Computed values

* ordered PbZr0.5Ti0.5O3 [I4mm], (001)-plane biaxial strain: -2.4%: PET-MAD-S 1.6 (machine-learned potential) volume 13.7 Å³ per atom
* cubic K2SnCl6 [Fm-3m]: MACE-MPA-0+D3(BJ) (machine-learned potential) volume 27.3 Å³ per atom [measured: volume 27.45 Å³/atom (diffraction)]
* L10 NiAu, ferromagnetic (110) sheets with alternating magnetization: PBE volume 14.3 Å³ per atom
* lead tin titanium oxide (Pb3SnTi2O9) [Cmmm]: r2SCAN volume 12.7 Å³ per atom
* niobium nitride (NbN) [P63mc]: AM05 volume 13.1 Å³ per atom [measured: NbN (Fm-3m): volume 10.52 Å³/atom (diffraction)]
* perovskite RbMnF3 [Pm-3m], +1% biaxial strain in the (001) plane: CHGNet 0.3.0 (machine-learned potential) volume 16.1 Å³ per atom
* potassium yttrium sulfide (KYS2) [R-3m]: r2SCAN volume 25.9 Å³ per atom [measured: volume 25.54 Å³/atom (293 K, diffraction)]
* CsCrP2Se7 [C2], -0.5% axial strain in the [100] direction: MACE-MPA-0 (machine-learned potential) volume 31.3 Å³ per atom
* tetragonal GeO2, (001)-plane biaxial strain: -0.5%: PBE+D3(BJ)-ATM volume 9.5 Å³ per atom [measured: unstrained GeO2 (P42/mnm): volume 9.23 Å³/atom (diffraction)]
* Cs2K3AgO2Te [P-4m2]: r2SCAN volume 34.2 Å³ per atom
* alpha-Sr2VO4 [I4/mmm], (110)-plane biaxial strain: +0.75%: r2SCAN volume 13.3 Å³ per atom [measured: unstrained Sr2VO4 (I4/mmm): volume 13.22 Å³/atom (diffraction)]
* ordered Si0.125Ge0.875 [Pmm2]: GFN1-xTB (tight binding) volume 24.0 Å³ per atom
* Hf2MoN3 [Immm]: PET-OMat-S (machine-learned potential) volume 11.2 Å³ per atom
* TiFe2Co2Ni7 [P-4m2]: MACE-MPA-0 (machine-learned potential) volume 11.4 Å³ per atom
* lead tin titanium oxide (Pb2SnTiO6) [R3m]: PBE volume 13.5 Å³ per atom
* Mo4IrPt2Ag intermetallic [Pmm2], (001)-plane biaxial strain: +1.5%: r2SCAN volume 15.6 Å³ per atom
* Ba2SrTi3O9 [P4/mmm], -1% uniaxial strain along [001]: PBE volume 12.7 Å³ per atom
* ordered Hf0.4Ti0.6N [Immm], (010)-plane biaxial strain: +3%: PBEsol volume 10.7 Å³ per atom
* Sc2GeSiO7 [Cm], under 8 GPa: PBE volume 11.7 Å³ per atom
* ZrWC2 [P-6m2]: PET-OMat-S (machine-learned potential) volume 11.9 Å³ per atom
* SnGeO3 [C2/m], (001)-plane biaxial strain: -0.75%: rev-vdW-DF2 volume 13.7 Å³ per atom
* ordered As2S2Te0.5Se0.5 [Imm2], +3% axial strain in the [100] direction: r2SCAN+D3(BJ) volume 29.2 Å³ per atom
* RuIr intermetallic [P-6m2], (0001)-plane biaxial strain: -3.6%: PBEsol volume 13.0 Å³ per atom
* tantalum vanadium oxide (Ta3VO10) [Pm]: PBEsol volume 13.3 Å³ per atom
* ordered Ta0.25Nb0.75P [Imm2]: PBEsol volume 15.6 Å³ per atom
* beta-Mg3As2 [P-3m1], (10-10)-plane biaxial strain: -1%: revTPSS volume 21.0 Å³ per atom [measured: unstrained Mg3As2 (Pn-3m): volume 22.70 Å³/atom (diffraction)]
* LaZn intermetallic [Pm-3m]: LDA volume 24.8 Å³ per atom [measured: volume 26.37 Å³/atom (diffraction)]
* wurtzite Si0.5Ge0.5: PBEsol volume 21.2 Å³ per atom
* lithium gallium telluride (LiGaTe2) [R3m]: PET-OMat-S (machine-learned potential) volume 30.8 Å³ per atom
* ordered TiSi0.5Ge0.5 [Pmmm], (100)-plane biaxial strain: -2.4%: LDA volume 14.1 Å³ per atom
* YTaN2F2 [P-4m2]: PBE volume 12.5 Å³ per atom
* Li4Sc5Cr2 intermetallic [Pbam]: PBE volume 20.5 Å³ per atom